Calculated properties

compound & symmetry & case & method & remark & result & lab value \\
\hline
platinum sulfide PtS$_{2}$ & P$\bar{3}$m1 & - & r²SCAN+rVV10 & doubtful: it relaxed to a cell whose proportions differ from the given one's by over 8% & atomic volume 19 Å³/atom & volume = 18.26 Å³/atom (diffraction) \\
B4N3P & R-3m & - & LDA & doubtful & hole effective mass (harmonic mean over directions) 1.029 m_0 & - \\
yttrium chloride YCl$_{3}$ & P6$_{3}$/m & under 3 GPa pressure & GW (G0W0 from PBE) & - & calculated energy band gap 6.2 eV & - \\
Ru & Fm$\bar{3}$m & - & r²SCAN & - & near-Fermi-level density of states (DOS, window half-width ≈ 0.2 eV) 1.058 states/eV per atom; ⟨v$_{F}$⟩ 6.915 10⁵ m/s & - \\
cadmium zinc oxide CdZnO$_{2}$ & P3m1 & (0001)-plane biaxial strain: +0.5% & PBE & - & atomic volume 15 Å³/atom & - \\
lead hafnium oxide PbHfO$_{3}$ & Pbam & under uniaxial strain of -0.5% in the [010] direction & PBE & doubtful & hole effective mass (harmonic mean over directions) 0.719 m_0 & - \\
silver lithium zinc sulfide AgLiZnS$_{2}$ & I$\bar{4}$m2 & - & HSE06@PBE & - & calculated energy band gap 1.6 eV & - \\
Ni$_{4}$SiGe$_{3}$ & Pm & (001)-plane biaxial strain: +2% & PBE & - & atomic volume 14 Å³/atom & - \\
MnCoNi$_{6}$ intermetallic & P4/mmm & +1.6% (001) biaxial strain, out-of-plane dimension fixed & MEAM (force field) & - & strain energy E$_{s}$ 6.870 meV atom⁻¹; average in-plane normal stress (+ tensile, − compressive) 5.938 GPa & - \\
Rh2O3(II)-type In$_{2}$O$_{3}$ & - & - & BLYP & - & electron effective mass m* 0.12 m_0 & In2O3 (cubic, Ia-3): electron mass = 0.3 m_e \\
MnHg$_{2}$Pb$_{2}$ intermetallic & Fmmm & - & PBE & - & net magnetization 0.5 μB per atom & - \\
Zn$_{3}$SiGe$_{2}$N$_{6}$ & C2/m & - & revTPSS & doubtful & hole effective mass (harmonic mean over directions) 0.642 m_0 & - \\
magnesium cadmium zinc oxide MgCdZn$_{2}$O$_{4}$ & Pm & under uniaxial strain of +3.6% in the [010] direction & PET-OMAD-S (machine-learned potential) & - & atomic volume 13 Å³/atom & - \\
indium lithium selenide InLi$_{3}$Se$_{2}$ & Cmme & - & SCAN & doubtful: it includes the strain energy of another functional's geometry & formation energy -0.8 eV per atom & - \\
Cu2O & Pn-3m & - & r²SCAN & - & atomic volume 13 Å³/atom & volume = 12.96 Å³/atom (diffraction) \\
cobalt nickel silicide Co$_{3}$NiSi$_{8}$ & I4/mmm & (001)-plane biaxial strain: +2.25% & revTPSS & - & near-Fermi-level density of states (DOS, window half-width ≈ 0.4 eV) 0.261 states/eV per atom; strain energy E$_{s}$ 8.850 meV atom⁻¹; average in-plane normal stress (+ tensile, − compressive) 5.168 GPa & - \\
Cu$_{4}$SnSiO$_{8}$ & C2/m & - & PBEsol & - & D$_{calc}$ 5.997 g cm⁻³; mean nearest-neighbour distance 1.885 Å; a-axis length 10.62 Å; b 5.658 Å; lattice constant c 5.814 Å; conventional unit-cell parameter β 123.0 deg & - \\
tantalum niobium phosphide TaNbP$_{2}$ & C2 & atomic ordering with Imm2 symmetry & PBEsol & - & D$_{calc}$ 8.997 g cm⁻³; mean nearest-neighbour distance 2.513 Å & - \\
nickel iodide NiI$_{2}$ & - & nanosheet & revPBE & - & valence band maximum below the vacuum level 5.2 eV & - \\
Ba2SbTaO6 & P4/mmm & - & LDA & - & near-Fermi-level density of states (DOS, window half-width ≈ 0.2 eV) 0.115 states/eV per atom & - \\
HfGeO$_{4}$ & P$\bar{4}$m2 & - & rSCAN & doubtful & hole effective mass (harmonic mean over directions) 1.646 m_0 & - \\
yttrium indium fluoride YInF$_{6}$ & P4/mmm & (110)-plane biaxial strain: -1.5% & r²SCAN & - & atomic volume 19 Å³/atom & - \\
strontium aluminum lead oxide SrAl$_{2}$PbO$_{6}$ & P4/mmm & - & PBEsol & - & near-Fermi-level density of states (DOS, window half-width ≈ 0.2 eV) 0.585 states/eV per atom & - \\
CrMoN2 & P-3m1 & - & r²SCAN & doubtful & near-Fermi-level density of states (DOS, window half-width ≈ 0.2 eV) 0.653 states/eV per atom; ⟨v$_{F}$⟩ 4.485 10⁵ m/s & - \\
Co$_{2}$NiAl intermetallic & Pmmm & - & PBEsol & - & calculated energy band gap 0.0 eV & - \\
Al3As2Sb & Imm2 & +1.6% uniaxial strain along [100] & LDA & - & atomic volume 24 Å³/atom & - \\
platinum tungsten oxide PtWO$_{4}$ & P2/c & - & PBE & - & D$_{calc}$ 10.11 g cm⁻³; mean nearest-neighbour distance 1.919 Å; a-axis length 4.768 Å; b 6.051 Å; lattice constant c 5.050 Å; conventional unit-cell parameter β 92.81 deg & - \\
AgCl6InK2 & Fm-3m & - & revPBE+D3(BJ) & - & calculated smallest valence-to-conduction band gap at the same k-point 0.939 eV & - \\
lanthanum vanadium iron oxide La$_{2}$VFeO$_{6}$ & P2$_{1}$/c & - & r²SCAN & - & net magnetization 0.3 μB per atom & - \\
zinc cadmium rhodium oxide ZnCdRh$_{4}$O$_{8}$ & F$\bar{4}$3m & - & HSE06@PBE & - & calculated energy band gap 2.3 eV & - \\
GaGe2SbSe5 & P3m1 & - & r²SCAN & doubtful: it includes the strain energy of another functional's geometry & formation energy -0.3 eV per atom & - \\
WVSe4 & P-6m2 & -2.25% uniaxial strain along [1-100] & PBE+D3(BJ) & - & atomic volume 19 Å³/atom & - \\